First-principles data

Q: What does r²SCAN give for Al2As3GaInSb in Cm, No. 8?
A: The mean electron mass is 0.07 electron masses.

Task: estimate the MS-B86bl result for ordered Hf<sub>0.5</sub>Zr<sub>0.5</sub>O<sub>2</sub> in #119 (at 5 GPa).
Answer: volume 13.9 Å³ per atom

Task: estimate the RS-DDH result for SnSSe in Pmn21.
Answer: theoretical band gap 1.49 eV
In experiments on SnSSe (alloy, P-3m1), the band gap is 1.59 eV (nanostructure, diffuse reflectance).

Task: estimate the LDA result for AlBP2 in P-4m2.
Answer: volume 15.4 Å³ per atom

Task: estimate the GGA-PBEsol result for ScHf<sub>4</sub>Cu in #123.
Answer: lowest optical phonon at the zone centre (negative if imaginary) 46.19 cm⁻¹, resistivity from phonons at 300 K (in the basal plane) 73.61 μΩ cm, resistivity from phonons at 300 K (along c) 129.2 μΩ cm, electron-phonon coupling constant λ 0.933 and electrons' mean free path at 300 K 2.102 nm

Q: What does HSE give for Ba<sub>3</sub>AlO<sub>4</sub>F in #140?
A: The theoretical band gap is 5.48 eV.

Task: estimate the r²SCAN result for CdZnSeTe in #160 (on the lattice of HgZnSeTe) (remark: without LO-TO splitting).
Answer: top optical phonon 180 cm⁻¹

Q: What does DD-RSH-CAM give for wurtzite ZnS in P63mc?
A: The theoretical band gap is 4.17 eV.
Measurements on it find a band gap of 3.91 eV (2H, 2 K, gap at Gamma).